Crystal, Space group, Functional, Atomic volume [A^3/atom], expt.
monoclinic Zr5NbN6, C2/m, r2SCAN meta-GGA, 11.8, -
cubic Sr3Fe2Si3O12, Ia-3d, r²SCAN+U, 11.8, -
Cd2AsP, P21/c, HSEsol, 21.9, -
monoclinic GeBO3, P2_1/c, HSE06 hybrid DFT, 15.5, -
Ca7Si3O, Cmcm, r2SCAN meta-GGA, 25.9, -
monoclinic Ba2Zn2BrF7, P2_1/m, r2SCAN meta-GGA, 16.3, -
orthorhombic YB3O6, Pbcn, HSE06 hybrid DFT, 9.8, -
tetragonal Rb2Li2HgCdS4, P-4m2, r²SCAN+rVV10, 23.8, -
trigonal Hf4N3F2, P-3m1, r²SCAN+D4, 12.3, -
tetragonal In2TeSe4, I4/m, r²SCAN+rVV10, 28.5, -
Pd3S4, Pm-3n, r2SCAN meta-GGA, 20.0, -
hexagonal LiVS2, P6_3/mmc, r2SCAN meta-GGA, 15.1, LiVS2 (P-3m1): volume 15.19 Å³/atom (diffraction)